First-principles data

Task: estimate the r2SCAN meta-GGA result for Hf_As (next to 3 Se and 3 Te) in As3SbSe3Te3 (space group P1) (1/9 substitution) (remark: doubtful: it includes the strain energy of another functional's geometry).
Answer: substitutional energy -2.99 eV

Task: estimate the DFT-LDA result for a sheet of Ge2P2Te (space group P-3m1) (2 layers).
Answer: near-Fermi-level density of states (DOS, window half-width ≈ 0.2 eV) 0.398 states/eV per atom

Task: estimate the DFT (PBE) result for Li9Al4(110) surface (space group P-1) (4.3 Å thin film).
Answer: surface formation energy 0.76 J/m2

Q: What does DFT (PBEsol) give for a neutral Si vacancy (next to 4 Co) in NiCo3Si8 (space group Cmmm) (24-atom cell)?
A: The near-Fermi-level density of states (DOS, window half-width ≈ 0.4 eV) is 0.355 states/eV per atom.

Q: What does PET-OMat-S (machine-learned potential) give for hexagonal close-packed Ru(0001) surface (8.6 Å thin film)?
A: The surface formation energy is 2.46 J/m2.

Q: What does DFT (PBE) give for Al3Co(111) surface (space group Pm-3m) (4.3 Å thin film) (remark: doubtful: it includes the strain energy of another functional's geometry)?
A: The surface formation energy is 0.87 J/m2.

Q: What does DFT (PBEsol) give for Mg2TiGeO6 (space group R3)?
A: The effective mass of electrons is 1.36 mₑ.

Task: estimate the BLYP result for L12 Ni3Fe(111) surface (4.1 Å thin film).
Answer: near-Fermi-level density of states (DOS, window half-width ≈ 0.2 eV) 1.183 states/eV per atom, electron spin polarization in an energy window around E_F -67.99 % and largest local magnetic moment (spin contribution) 2.865 μB

Q: What does revPBE+D3(BJ) give for Sn_Bi (site 1 of 3) in BiTe (space group P-3m1) (1/18 substitution) (remark: doubtful: it includes the strain energy of another functional's geometry)?
A: The substitutional energy is -0.02 eV.

Q: What does DFT (PBEsol) give for I_Se (site 1 of 3) in a sheet of As2Se3 (5.56% I doping)?
A: The vertical height h between the lowest and highest atoms is 5.603 Å, the average distance from the dopant site to its nearest neighbor is 2.780 Å and the per-atom area change ΔA/A_0 is 4.564 %.

Q: What does DFT (PBE) give for Mo substituting for Ti in Hf2TiC3 (space group P2/m) (1 in 4)?
A: The near-Fermi-level density of states (DOS, window half-width ≈ 0.4 eV) is 0.229 states/eV per atom.

Task: estimate the WC result for Li3Cd3Ag6Sn4 (space group Cm) (remark: doubtful: it includes the strain energy of another functional's geometry).
Answer: enthalpy of formation -0.14 eV/atom

Q: What does DFT (PBEsol) give for LaMnSi2(001) surface (space group Cmcm) (8.0 Å thin film)?
A: The average nearest-neighbor distance is 2.510 Å, the slab thickness d between the centres of the outermost atoms is 6.232 Å and the minimum interatomic distance is 2.303 Å.

Task: estimate the DFT (PBE) result for NiTi2(111) surface (space group Fm-3m) (6.8 Å thin film).
Answer: average nearest-neighbor distance 2.512 Å, slab thickness d between the centres of the outermost atoms 4.934 Å and minimum interatomic distance 2.509 Å

Q: What does PBE+D3(BJ) give for Se_S^× (site 1 of 6) in Mo3TaS6Se2 (space group P3m1) (36-atom supercell)?
A: The near-Fermi-level density of states (DOS, window half-width ≈ 0.4 eV) is 0.181 states/eV per atom.

Task: estimate the HSE06@PBE result for NaAgClBr(11-20) surface (space group R3m) (8.1 Å thin film).
Answer: calculated band-gap energy 3.74 eV

Task: estimate the revPBE+D3(BJ) result for Sn2CGe (space group Cm).
Answer: near-Fermi-level density of states (DOS, window half-width ≈ 0.4 eV) 0.124 states/eV per atom

Q: What does DFT (PBE) give for a (11-20)-oriented film of Sc2Al (approximately 7 Å thick, with Mg on the outermost Sc sites)?
A: The near-Fermi-level density of states (DOS, window half-width ≈ 0.2 eV) is 1.147 states/eV per atom.

Q: What does DFT (PBE) give for V_Hf^× (site 1 of 2) in ordered HfGe0.5Si0.5O4 (space group I-4) (24-atom supercell) (remark: doubtful)?
A: The net μ_spin per cell is 2.067 μB.

Task: estimate the DFT (PBEsol) result for the (110) surface of ScTaGaAl (space group Pmm2) (7.1 Å film).
Answer: average nearest-neighbor distance 2.721 Å, slab thickness d between the centres of the outermost atoms 5.143 Å and minimum interatomic distance 2.655 Å

Task: estimate the DFT (PBE) result for CuPt-ordered In0.5Ga0.5P(11-20) surface (space group R3m) (4.1 Å thin film).
Answer: CBM depth below vacuum 3.62 eV

Task: estimate the HSE06@PBE result for antifluorite Na2S(110) surface (space group Fm-3m) (9.3 Å thin film).
Answer: ionisation energy 5.31 eV

Task: estimate the DFT (PBE) result for N_O (next to 3 In and 1 Zn) in ordered Cd0.5Zn0.5In2O4 (space group I-4m2) (1/16 substitution) (remark: doubtful).
Answer: calculated max. energy gap near E_F 0.354 eV

Q: What does r2SCAN meta-GGA give for the (111) surface of Cs2GeCl6 (space group Fm-3m) (17.7 Å film)?
A: The ionisation energy is 6.87 eV.

Task: estimate the PET-MAD-S 1.6+D3(BJ) (machine-learned potential) result for the (101) surface of Bi2O2Se (space group I4/mmm) (11.1 Å film).
Answer: surface formation energy 0.69 J/m2

Q: What does r2SCAN meta-GGA give for Ga2NP (space group P3m1)?
A: The volume is 15.6 Å³/atom.

Task: estimate the DFT (PBEsol) result for Al_Mn in cubic perovskite KMnF3 (1/8 substitution) (remark: doubtful).
Answer: substitutional energy -1.54 eV

In the lab, CaSi2 (6-layer polytype, R-3m) shows a band gap of 0 eV (metallic, no gap).
Task: estimate the DFT-LDA result for EuGe2-type CaSi2.
Answer: calculated band-gap energy 0.00 eV

Task: estimate the DFT (PBE) result for Sc5AlN6(100) surface (space group C2/m) (4.7 Å thin film).
Answer: work function Φ 3.20 eV

Task: estimate the PW91 result for Ni3Cu2Ag3Sn4 (space group P2/m).
Answer: near-Fermi-level density of states (DOS, window half-width ≈ 0.4 eV) 0.417 states/eV per atom

Q: What does optB88-vdW give for TaMoS4 (space group Cm)?
A: The near-Fermi-level density of states (DOS, window half-width ≈ 0.2 eV) is 0.441 states/eV per atom.

Q: What does DFT (PBEsol) give for an ultrathin sheet of GeS?
A: The CBM depth below vacuum is 3.43 eV.